r2SCAN predicts that a (10-10) film of MgCd2Zn3O6 (about 10 Å thick ({11-20} on the underlying hexagonal axes), with Hg for the outermost Cd) has an ionization potential of 6.26 eV.

LDA gives Cd4MgS6Zn (Pm, No. 6) a reciprocal of the direction-averaged inverse hole effective mass of 0.368 m0.

SevenNet-0+D3(BJ) (machine-learned potential) predicts that the (001) face of AgReO4 (silver(I) perrhenate) (I41/a, No. 88) (11.6 Å thick) has a surface energy σ of 0.39 J/m2.

Measurements on bulk AlSb (F-43m) find a band gap of 1.65 eV (indirect). HSE06@PBE gives the (110) face of B3 aluminium antimonide (6.6 Å thick) a theoretical E_gap of 0.64 eV.

Experimentally, the (110) surface of ZnSe (F-43m) has a surface energy of 0.6 J/m² ((110) face, fracture energy, fracture experiments). PET-OMAD-S (machine-learned potential) predicts that the (110) face of zinc-blende ZnSe (F-43m, No. 216) (17.9 Å thick) has a surface energy σ of 0.39 J/m2.

HSE06 gives InO3Sc (Pna21, No. 33) (remark: doubtful: it includes the strain energy of another functional's geometry) a formation energy referenced to the Pbcn phases of In2O3 and Sc2O3 of 12.32 meV/atom.

PET-OMat-S (machine-learned potential) gives a sheet of MoWTe4 a mixing energy relative to isostructural MoTe2 and WTe2 sheets of -1.101 meV/atom.

LDA predicts that a tungsten-for-molybdenum substitution in molybdic anhydride-II (P21/m, No. 11) (substitution level 1/8) (remark: doubtful: it includes the strain energy of another functional's geometry) has a substitutional energy of -0.67 eV.

Experiment gives InP (P63mc) a = 4.142, c = 6.801 Å (nanostructure, X-ray diffraction). Experiment gives InP (cubic, F-43m) a density of 4.81 g/cm³ (300 K). LDA predicts that wurtzite indium monophosphide has a lattice parameter along the a axis of 4.103 angstrom, a cell length c of 6.741 angstrom, a volumetric mass density of 4.927 g/cm3, a mean NN distance of 2.516 angstrom and a shortest interatomic distance of 2.516 angstrom.

r2SCAN predicts that the (0001) face of Cu3Ga (P63/mmc, No. 194) (6.4 Å thick) (remark: doubtful: it includes the strain energy of another functional's geometry) has a surface energy σ of 1.34 J/m2.

PBEsol gives the (010) face of ordered FeGe0.5Si0.5 (Pmn21, No. 31) (11.0 Å thick) an average DOS within approximately ±0.2 eV of the Fermi level of 0.706 states/eV per atom, a spin polarization P close to the Fermi level of -31.86 % and a highest spin magnetic moment among all atomic sites of 2.031 Bohr magnetons.

PBEsol gives Ge2MoSi2W (P4mm, No. 99) an average DOS within approximately ±0.4 eV of the Fermi level of 0.189 states/eV per atom, a Voigt–Reuss–Hill shear modulus of 169.6 GPa, a Hill-averaged Young's modulus of 399.2 GPa, an elastic stiffness constant C11 of 386.4 GPa, an elastic stiffness constant C12 of 121.5 GPa and an elastic stiffness constant C13 of 97.85 GPa.

PBEsol gives a neutral N-on-Li antisite in LiNO3 (R-3c) (40-atom cell) a net spin magnetisation per cell of 1.998 Bohr magnetons.

revPBE gives double perovskite Ba2CaO6Os a magnetization M of 0.18 μB/atom.

LDA predicts that a cadmium-for-indium substitution in Al3As6GaIn2 (C2/m, No. 12) (substitution level 1/6) has a lattice parameter along the a axis of 14.18 angstrom, a length of lattice vector b of 3.752 angstrom, a cell length c of 9.088 angstrom, an average distance from the dopant site to its 8 nearest neighbors of 2.872 angstrom and a relative variation of the volume per atom of -0.348 %.

PBE gives the (001) face of LuN (lutetium(III) nitride) (Fm-3m, No. 225) (7.1 Å thick) a surface energy σ of 1.17 J/m2.

r2SCAN gives C substituting for N in wurtzite AlN (P63mc) (6.25% C) a net spin magnetisation per cell of 0.999 Bohr magnetons and a highest spin magnetic moment among all atomic sites of 0.315 Bohr magnetons.

r2SCAN gives ordered Ge0.5Si0.5O2 (C2, No. 5) (remark: doubtful: it includes the strain energy of another functional's geometry) a formation enthalpy of -2.33 eV/atom.

HSE06@PBE gives the (11-20) face of α-NaFeO2-type potassium bismuth disulfide (10.2 Å thick) an EA of 2.95 eV.

HSE06 predicts that the neutral copper interstitial in CaF4Zn (C2/c, No. 15) (24-atom host supercell) (remark: doubtful) has a theoretical max. energy gap near E_F of 1.838 eV.

rSCAN gives HfO4V (I-4m2, No. 119) a highest spin magnetic moment among all atomic sites of 1.072 Bohr magnetons.

PBE gives Al2CS (R3m, No. 160) a minimum optical phonon frequency ω_min at the Γ point (imaginary modes negative) of 146.9 1/cm and a direction-averaged optical dielectric constant of 7.042.

PBEsol predicts that the (11-20) face of ordered Mg0.5Zn0.5Se (R3m, No. 160) (4.1 Å thick) has an ionization potential of 6.11 eV.

PBE gives AlGa5P6 (P31m, No. 157) a formation enthalpy of -0.46 eV/atom.

PBEsol gives the (10-10) face of NiAs-type nickel bismuthide (7.1 Å thick) a work function of 4.34 eV.

PBEsol predicts that Fe6Ge2SiSn3 (P3m1, No. 156) has a volume per atom of 15.2 Å³ per atom.

PBEsol gives the (100) face of ordered Sc0.6In0.4N (C2/m, No. 12) (9.2 Å thick) a surface energy σ of 2.46 J/m2.

PBE gives Cd3Mg2O6Zn (C2/m, No. 12) a formation enthalpy of -1.56 eV/atom.

PET-MAD-S 1.6 (machine-learned potential) predicts that YScAl4N6 (Pm) has a volume per atom of 10.5 Å³ per atom.

PBE predicts that the (001) face of Ni2Ge (dinickel germanide) (Pnma, No. 62) (3.6 Å thick) has a mean NN distance of 2.390 angstrom, a film thickness t from the outermost nuclear positions of 2.337 angstrom and a shortest interatomic distance of 2.299 angstrom.

PBE+D3(BJ) gives an antimony-for-germanium substitution in CGeSi2 (P3m1, No. 156) (substitution level 1/9) an average DOS within approximately ±0.4 eV of the Fermi level of 0.261 states/eV per atom.

LDA predicts that the (110) surface of MnFeCoNi (Pmm2) (4.0 Å film) has an average DOS within approximately ±0.2 eV of the Fermi level of 1.011 states/eV per atom, a spin polarization P close to the Fermi level of -62.01 % and a highest spin magnetic moment among all atomic sites of 3.947 Bohr magnetons.